ordered Mg<sub>0.5</sub>Hg<sub>0.5</sub>Se in Pmn2<sub>1</sub> by G0W0 from r2SCAN (with r2SCAN's spin-orbit coupling added) => computed least direct gap by G0W0 with spin-orbit coupling 1.50 eV, computed excess of the least direct gap over the band gap by G0W0 with spin-orbit coupling 0.00 eV
(0001)-oriented Mg12 Pt7 Sr2 surface in P-6 by r2SCAN meta-GGA => surface energy 0.99 J/m²
β-Al<sub>2</sub>TiO<sub>5</sub>, ion: Cu, by: interstitial, directions: 1 by HSE06 (on a learned potential's structures, which DFT didn't relax again where its forces were small, with any size correction from that potential's own relaxations, and in HSE06's lattice) => migration barrier for interstitial Cu along the easiest path, by HSE06 1.15 eV
Cd1 S4 Sr2 Zn1 in I-42m by HSE06 hybrid DFT => computed least direct gap 2.94 eV, computed band gap with spin-orbit coupling 2.63 eV
Mo1 Nb1 in Fd-3m by r2SCAN meta-GGA => density 9.42 g/cm³, energy above competing phases 47 meV/atom, cohesive energy 6.09 eV/atom, states at Fermi level 0.58 per eV per atom
(213)-oriented Mg1 Sb2 Sn1 surface in I-42d by r2SCAN+rVV10 (remark: may be polar) => surface energy 0.66 J/m²
CaPbO3 in Pnma by r2SCAN+rVV10 => formation energy -2.01 eV per atom
La1 Sm3 in P6<sub>3</sub>/mmc by r2SCAN meta-GGA => density 6.82 g/cm³, states at Fermi level 1.27 per eV per atom
lacunar spinel GaNb<sub>4</sub>S<sub>8</sub> by r2SCAN meta-GGA => volume 19.4 Å³ per atom [observed: volume = 19.14 Å³/atom (293 K, diffraction)]
Ca2 F2 O2 in C2/m by r2SCAN+rVV10 => mean electron effective mass 1.47 electron masses
Ca2BeN2 in I4/mmm, neutral Be vacancy, Be-rich by r2SCAN meta-GGA => formation energy 4.74 eV
AuCu3-type YIn3 in Pm-3m, (111) surface by r2SCAN meta-GGA => adsorption energy of whole H2 in r2SCAN -0.26 eV